DFT results

[PBE] GeTi2O6 (C2, no. 5): density = 2.673 g/cm³, mean distance to the nearest neighbour = 1.784 Å, lattice constant a = 9.521 Å, lattice constant b = 5.660 Å, lattice constant c = 6.098 Å, β of the conventional cell = 91.45 °
[PBE] ScOH (Fddd, no. 70): density = 3.021 g/cm³, mean distance to the nearest neighbour = 2.063 Å, lattice constant a = 6.814 Å, lattice constant b = 8.042 Å, lattice constant c = 9.944 Å, mean distance from the Sc site to its 6 nearest neighbours = 2.082 Å
[PBEsol] intermetallic RuNiCo (P3m1, no. 156) (remark: doubtful): density = 10.45 g/cm³, mean distance to the nearest neighbour = 2.488 Å, lattice constant a = 2.558 Å, lattice constant c = 6.132 Å, mean distance from the Ni site to its 12 nearest neighbours = 2.539 Å
[PBE] ZrSi2O6 (C222): density = 2.585 g/cm³, mean distance to the nearest neighbour = 1.664 Å, lattice constant a = 5.204 Å, lattice constant b = 9.958 Å, lattice constant c = 6.034 Å, mean distance from the Zr site to its 4 nearest neighbours = 1.958 Å
[PBE] niobium titanium silicide NbTiSi4 (F222, no. 22): density = 4.846 g/cm³, mean distance to the nearest neighbour = 2.549 Å, lattice constant a = 4.823 Å, lattice constant b = 8.343 Å, lattice constant c = 8.621 Å, mean distance from the Nb site to its 10 nearest neighbours = 2.707 Å
[PBEsol] silver indium scandium oxide Ag2InScO4 (P-3m1, no. 164): density = 6.469 g/cm³, mean distance to the nearest neighbour = 2.075 Å, lattice constant a = 3.239 Å, lattice constant c = 12.42 Å, mean distance from the Ag site to its 2 nearest neighbours = 2.054 Å
[PBEsol] CaZn5 (P6/mmm): density = 6.059 g/cm³, mean distance to the nearest neighbour = 2.655 Å, lattice constant a = 5.293 Å, lattice constant c = 4.145 Å, mean distance from the Ca site to its 18 nearest neighbours = 3.260 Å [expt.: a = 5.42 Å (hP6)]
[PBEsol] niobium chromium silicide Nb2CrSi6 (C222, no. 21): density = 5.535 g/cm³, mean distance to the nearest neighbour = 2.501 Å, lattice constant a = 4.625 Å, lattice constant b = 8.162 Å, lattice constant c = 6.459 Å, mean distance from the Cr site to its 10 nearest neighbours = 2.612 Å
[r2SCAN] intermetallic TiW3 (Ama2, no. 40): density = 15.39 g/cm³, mean distance to the nearest neighbour = 2.595 Å, lattice constant a = 5.091 Å, lattice constant b = 7.137 Å, lattice constant c = 7.119 Å, mean distance from the Ti site to its 14 nearest neighbours = 2.939 Å
[PBEsol] cubic BaSnO3 (Pm-3m): density = 7.193 g/cm³, mean distance to the nearest neighbour = 2.233 Å, lattice constant a = 4.125 Å, mean distance from the Sn site to its 6 nearest neighbours = 2.062 Å [expt.: density 7.24 g/cm³, a = 4.101 Å (cubic perovskite, powder, X-ray diffraction)]
[PBE+D3(BJ)] As2Si3O9 (P63/m): density = 3.324 g/cm³, mean distance to the nearest neighbour = 1.660 Å, lattice constant a = 6.832 Å, lattice constant c = 9.345 Å, mean distance from the As site to its 3 nearest neighbours = 1.825 Å
[PBEsol] NaTiNBr (R3m, no. 160): density = 4.326 g/cm³, mean distance to the nearest neighbour = 2.356 Å, lattice constant a = 3.307 Å, lattice constant c = 20.04 Å, mean distance from the Br site to its 15 nearest neighbours = 3.136 Å
[PBEsol] intermetallic Ni3Zn3GaBi (Amm2, no. 38): density = 9.333 g/cm³, mean distance to the nearest neighbour = 2.500 Å, lattice constant a = 4.090 Å, lattice constant b = 5.498 Å, lattice constant c = 10.30 Å, mean distance from the Bi site to its 12 nearest neighbours = 2.824 Å
[PBE] yttrium tantalate (Pbcn, no. 60): density = 7.085 g/cm³, mean distance to the nearest neighbour = 2.000 Å, lattice constant a = 4.628 Å, lattice constant b = 12.96 Å, lattice constant c = 5.218 Å, mean distance from the Y site to its 6 nearest neighbours = 2.265 Å [expt.: YTaO4 (phase not stated): density 7.5 g/cm³ (Nb-activated phosphor)]
[PBE] mercuric chloride (I-42d, no. 122): density = 4.099 g/cm³, mean distance to the nearest neighbour = 2.552 Å, lattice constant a = 6.377 Å, lattice constant c = 10.82 Å, mean distance from the Hg site to its 4 nearest neighbours = 2.552 Å [expt.: HgCl2 (Pnma): density 5.44 g/cm³ (293 to 298 K)]
[PBEsol] rock-salt ZrN (Fm-3m), +2% uniaxial strain along [110]: density = 7.386 g/cm³, mean distance to the nearest neighbour = 2.267 Å, shortest distance from N to its first shell of neighbours = 2.267 Å, longest distance from N to its first shell of neighbours = 2.285 Å, mean transverse strain = -0.570 % [expt.: unstrained ZrN (fcc, Fm-3m): density 7.32 g/cm³]
[rev-vdW-DF2] AlBSb2 (C2/m, no. 12): density = 5.288 g/cm³, mean distance to the nearest neighbour = 2.205 Å, lattice constant a = 11.37 Å, lattice constant b = 3.617 Å, lattice constant c = 9.479 Å, β of the conventional cell = 115.0 °
[PBE] AgGa2 (P4/mmm): density = 7.236 g/cm³, mean distance to the nearest neighbour = 2.640 Å, lattice constant a = 3.012 Å, lattice constant c = 6.256 Å, mean distance from the Ag site to its 12 nearest neighbours = 2.886 Å
[PBEsol] RbAg2SbTe4 (I-42m, no. 121): density = 5.507 g/cm³, mean distance to the nearest neighbour = 2.861 Å, lattice constant a = 7.462 Å, lattice constant c = 10.11 Å, mean distance from the Rb site to its 4 nearest neighbours = 3.502 Å
[PBE] tantalum carbide Ta8C5 (R-3m, no. 166): density = 14.55 g/cm³, mean distance to the nearest neighbour = 2.190 Å, lattice constant a = 6.251 Å, lattice constant c = 15.25 Å, mean distance from the Ta site to its first shell of neighbours = 2.196 Å
[PBE] cobalt nickel germanide CoNiGe4 (P4/nmm, no. 129): density = 7.285 g/cm³, mean distance to the nearest neighbour = 2.458 Å, lattice constant a = 4.039 Å, lattice constant c = 11.40 Å, mean distance from the Ge site to its first shell of neighbours = 2.636 Å
[PBEsol] copper stannate (Pca21, no. 29): density = 7.051 g/cm³, mean distance to the nearest neighbour = 2.014 Å, lattice constant a = 5.132 Å, lattice constant b = 8.051 Å, lattice constant c = 5.249 Å, mean distance from the Cu site to its 5 nearest neighbours = 2.042 Å
[PBEsol] YGa3 (Pm-3m): density = 6.642 g/cm³, mean distance to the nearest neighbour = 2.976 Å, lattice constant a = 4.208 Å, mean distance from the Ga site to its 12 nearest neighbours = 2.976 Å
[PBE] ZrNbCSi (R3m, no. 160): density = 6.136 g/cm³, mean distance to the nearest neighbour = 2.362 Å, lattice constant a = 3.248 Å, lattice constant c = 19.93 Å, mean distance from the Zr site to its 3 nearest neighbours = 2.287 Å
[PBE] lanthanum gallium scandium oxide LaGaSc2O6 (R3, no. 146): density = 5.314 g/cm³, mean distance to the nearest neighbour = 2.066 Å, lattice constant a = 5.478 Å, lattice constant c = 14.23 Å, mean distance from the Sc site to its 6 nearest neighbours = 2.142 Å
[PBEsol] intermetallic Fe3Sn (Pm-3m, no. 221): density = 9.023 g/cm³, mean distance to the nearest neighbour = 2.651 Å, lattice constant a = 3.749 Å, mean distance from the Sn site to its 12 nearest neighbours = 2.651 Å
[PBEsol] intermetallic YHf2Zr (Pmm2, no. 25): density = 9.453 g/cm³, mean distance to the nearest neighbour = 3.144 Å, lattice constant a = 3.246 Å, lattice constant b = 5.130 Å, lattice constant c = 5.666 Å, mean distance from the Y site to its 12 nearest neighbours = 3.236 Å
[PBE] SnGe2SiS5 (Cm): density = 3.724 g/cm³, mean distance to the nearest neighbour = 2.353 Å, lattice constant a = 11.81 Å, lattice constant b = 5.388 Å, lattice constant c = 8.603 Å, β of the conventional cell = 132.5 °
[PBE] strontium silver antimonide SrAg4Sb2 (R-3m, no. 166): density = 7.544 g/cm³, mean distance to the nearest neighbour = 2.913 Å, lattice constant a = 4.785 Å, lattice constant c = 25.39 Å, mean distance from the Sb site to its 10 nearest neighbours = 3.115 Å [expt.: a = 4.74, c = 25.029 Å (trigonal CaCu4P2-type, hexagonal setting, X-ray diffraction)]
[PBEsol] Cd5Se4Te (I-4m2): density = 5.684 g/cm³, mean distance to the nearest neighbour = 2.660 Å, lattice constant a = 4.372 Å, lattice constant c = 30.74 Å, mean distance from the Cd site to its 4 nearest neighbours = 2.673 Å
[LDA] PdAg3 (Cmmm): density = 11.54 g/cm³, mean distance to the nearest neighbour = 2.788 Å, lattice constant a = 5.609 Å, lattice constant b = 7.806 Å, lattice constant c = 2.827 Å, mean distance from the Pd site to its 12 nearest neighbours = 2.797 Å
[r2SCAN] HfGeSi (Fdd2, no. 43): density = 9.235 g/cm³, mean distance to the nearest neighbour = 2.662 Å, lattice constant a = 5.118 Å, lattice constant b = 8.965 Å, lattice constant c = 8.754 Å, mean distance from the Hf site to its 10 nearest neighbours = 2.844 Å